Simulation summary

AM05 gives cubic TiC (uniaxial [001] strain of -1.5%) a product of resistivity and electron mean free path along the c direction of 24.30 10⁻¹⁶ Ω m², a ΔE vs. the undeformed cell of 3.682 meV per atom and a uniaxial stress (+ tensile, − compressive) of -8.196 GPa.
OFR2 predicts that ScCu4Al in F-43m has an atomic volume of 13.5 Å³ per atom.
DFT (PBEsol) gives Ba₆SrCa₂Zn₃ in Cmm2 (biaxially strained by +3% in the (001) plane) a frequency of the lowest Γ-point optical mode (negative values denote imaginary frequencies) of 36.92 cm⁻¹.
PET-OMat-S (machine-learned potential) gives Hf2CuPd in Fm-3m an E_form of -0.34 eV/atom.
r2SCAN meta-GGA gives In4GaSb5 in Imm2 (+2.4% biaxial strain in the (001) plane, other dimensions held) a mean nearest-neighbour distance of 2.811 Å, a min. Sb–1NN distance of 2.708 Å and a maximum distance from Sb to its first-shell neighbors of 2.887 Å.
HSEsol predicts that ordered Mg₀.₅Cd₀.₅SnPAs in P1 (uniaxial [100] strain of -1.5%) (remark: without LO-TO splitting) has a maximum zone-center phonon frequency (no LO-TO splitting) of 366 cm⁻¹.
r2SCAN meta-GGA predicts that La₄S₂TeSeH₄ in C2/m (+1.5% (010) biaxial strain, out-of-plane dimension fixed) has a frequency of the lowest Γ-point optical mode (negative values denote imaginary frequencies) of 78.11 cm⁻¹, a direction-averaged optical dielectric constant of 7.220 and a mean long-wavelength refractive index of 2.687.
revTPSS gives ordered Hg₀.₇₅Zn₀.₂₅Se in I4̄2m (remark: doubtful: it includes the strain energy of another functional's geometry) an E_form of -0.26 eV/atom.
r2SCAN meta-GGA gives Si2C3 in I-4m2 an atomic volume of 9.4 Å³ per atom.
PET-OMat-S (machine-learned potential) predicts that ZrAuZnSn in Pmmm has a polycrystalline shear modulus in the Voigt-Reuss-Hill approximation of 40.98 GPa, a polycrystalline Young's modulus (Hill) of 107.9 GPa, a Voigt-Reuss-Hill Poisson ratio ν_VRH of 0.316, a longitudinal wave velocity of the polycrystalline aggregate of 3.883 km/s, a transverse elastic wave velocity in the polycrystal of 2.012 km/s and a Debye temperature from elastic wave velocities of 249.7 K.
HSE06 hybrid DFT predicts that SnGe3 in I-42d has an atomic volume of 25.7 Å³ per atom.
DFT (PBEsol) predicts that RbHS in P2₁/m has a theoretical minimum direct band gap of 3.047 eV.
DFT-LDA gives CaOs₂Al₃ in P4/mmm a DOS within ~0.2 eV of EF of 0.683 states/eV per atom.
r2SCAN meta-GGA predicts that YAl₂CNO in R3̄m (in the unit cell of ScAl₂CNO) has a mean nearest-neighbour distance of 1.942 Å and an average nearest-neighbor distance at the 6-coordinate Y site of 2.313 Å.
DFT (PBEsol) predicts that NaLiSnF₆ in P312 has an electron effective mass m* of 0.72 m_0.
rVV10 gives P₄S₅ in P2₁ (remark: without LO-TO splitting) a maximum zone-center phonon frequency (no LO-TO splitting) of 631 cm⁻¹.
HSE06 hybrid DFT gives Tl2SnMg2Te4 in C2/m a theoretical minimum direct band gap of 1.590 eV.
DFT (PBEsol) gives ZnO in P3m1 (-2.4% biaxial strain in the (0001) plane) an atomic volume of 11.5 Å³ per atom. As measured, unstrained ZnO (P63mc) has a volume of 11.90 Å³/atom (293 K, diffraction).
DFT (PBEsol) gives OsGaTl in I4mm an atomic volume of 17.4 Å³ per atom.
HSE06 hybrid DFT predicts that Cs₂HgBr in Cmcm has a theoretical E_gap of 0.00 eV.
HSE06 hybrid DFT predicts that YRu2GeSi in Fmm2 has a theoretical E_gap of 0.00 eV.
DFT-LDA gives ZnPdPtSi₂ in C2 a DOS within ~0.4 eV of EF of 0.299 states/eV per atom.
PET-OMat-S (machine-learned potential) predicts that NaLuS₂ in R3̄m has an E_form of -1.86 eV/atom.
r2SCAN meta-GGA predicts that Cd₃Zn₃Se₅Te in P3m1 has an atomic volume of 26.7 Å³ per atom.
AM05 predicts that Ba₂Mg₃In in R3̄m has a DOS within ~0.2 eV of EF of 0.835 states/eV per atom.
MACE-MPA-0 (machine-learned potential) predicts that L12 CrPd₃ (remark: not the ground state; without LO-TO splitting) has a maximum zone-center phonon frequency (no LO-TO splitting) of 204 cm⁻¹.
DFT (PBEsol) predicts that ordered AgBS₀.₅Se₁.₅ in C2 has an atomic volume of 17.7 Å³ per atom.
r2SCAN+D3(BJ) gives HHgCl₃ in P1̄ (under an applied pressure of 3 GPa) a theoretical minimum direct band gap of 3.139 eV.
HSE06 hybrid DFT gives Ge₄RuP₄ in P1 (biaxially strained by -1.5% in the (001) plane) a theoretical E_gap of 1.97 eV.
SevenNet-0+D3(BJ) (machine-learned potential) gives CaAlSiO₄F in C2/c an atomic volume of 10.9 Å³ per atom. When it is measured, the volume is 10.76 Å³/atom (diffraction).
WC gives MgCd₂S₂Se in I4̄m2 an electron effective mass m* of 0.15 m_0.
TM gives SrTiIrGa in F4̄3m an atomic volume of 17.8 Å³ per atom.